Simulation summary

WC gives TiTaRu2 [P4/mmm] a mean atomic volume of 14.9 Å³ per atom.
WC gives hexagonal gallium phosphide a bulk modulus K of 87 GPa. In experiments on GaP (F-43m), the bulk modulus is 88.2 GPa (300 K, from measured elastic constants).
PBE+D3(BJ) predicts that trigonal Ti2VS2Se4 [P3m1] (+1.5% [1-100] uniaxial strain, lateral dimensions fixed) has a mean nearest-neighbour (NN) spacing of 2.464 Å, a d_min(Ti–first shell) of 2.399 Å and a largest Ti–ligand distance in the first coordination shell of 2.558 Å.
r²SCAN predicts that trigonal CdMg3S2Se2 [P3m1] (pressurized to 8 GPa) has a shear modulus (VRH average) of 11.75 GPa, a Young's modulus E in the Hill approximation of 33.71 GPa, an elastic constant C11 of 102.8 GPa, an elastic constant C12 of 80.81 GPa and an elastic constant C13 of 71.14 GPa.